DFT results

- tetragonal YScIn2N4 in I-4m2: PET-OMat-S (machine-learned potential) average volume per atom 13.2 Å³/atom
- zinc-blende InP in F-43m, 2 GPa: rSCAN mh* (harmonic average over directions) 0.179 m₀; vs experimental value: InP (F-43m) at ambient pressure: hole mass 0.4 m_e (averaged)
- rhombohedral PbMgSe2 in R-3m, at the lattice parameters of PbCdSe2: HSE06@PBE calculated energy gap 1.33 eV
- TiSi in Fm-3m: LDA average volume per atom 15.6 Å³/atom
- zinc-blende ZnS in F-43m: Stillinger-Weber (force field) average volume per atom 19.7 Å³/atom; vs experimental value: volume 19.09 Å³/atom (diffraction)
- cubic PtCu3 in Pm-3m, +2.4% [001] uniaxial strain: PBEsol D(E) averaged from about 0.2 eV below to about 0.2 eV above EF 0.453 states/eV per atom, avg. Fermi velocity vF 5.093 10⁵ m/s, polarization-averaged intraband plasma energy 6.607 eV, bare in-plane plasma frequency ωp,ab 6.676 eV, bare c-axis plasma frequency ωp,c 6.467 eV, product of resistivity and electron mean free path, averaged over directions 8.504 10⁻¹⁶ Ω m²
- 2H-AlP: PBE calculated energy gap 1.96 eV; vs experimental value: AlP (phase not stated): band gap 2.5 eV (indirect, at low temperature)
- D022 VAl3 in I4/mmm: MACE-MPA-0 (machine-learned potential) average volume per atom 14.2 Å³/atom